crystal, space group, case, lab value, functional, average volume per atom [A^3/atom]
TiNb2C2, R-3m, -, -, vdW-DF-cx, 12.3
trigonal H2AsPZrO6, No. 156, -, -, HSE06+D3, 13.4
monoclinic Sn5SeTe4, No. 12, -, -, revPBE0, 31.7
GaAlN2, R-3m, +1.5% uniaxial strain along [0001], -, MACE-MPA-0 (machine-learned potential), 9.1
zinc-blende aluminum arsenide, No. 216, -, volume 22.67 Å³/atom (diffraction), GFN1-xTB (tight binding), 21.7
trigonal Zn2STe, No. 156, -1.5% uniaxial strain parallel to [0001], -, LDA, 23.1
LiNO3, R-3c, -, -, MACE-MPA-0+D3(BJ) (machine-learned potential), 10.0
ScVO4, P2/c, -, "ScVO4 (I41/amd): volume 11.79 Å³/atom (296 K, diffraction)", PET-OMAD-S (machine-learned potential), 10.0
cinnabar (HgS), P3221, -, volume 23.55 Å³/atom (diffraction), PET-MAD-S 1.6+D3(BJ) (machine-learned potential), 23.9
WS3, Pmma, -, -, PBEsol, 28.1
Ca2HfZrSbP3, Pm, -1% biaxial strain in the (001) plane, -, HSE03+SOC, 22.4
HfGe2, Cmcm, +2% uniaxial strain along [001], unstrained HfGe2 (Cmcm): volume 18.03 Å³/atom (diffraction), rev-vdW-DF2, 18.5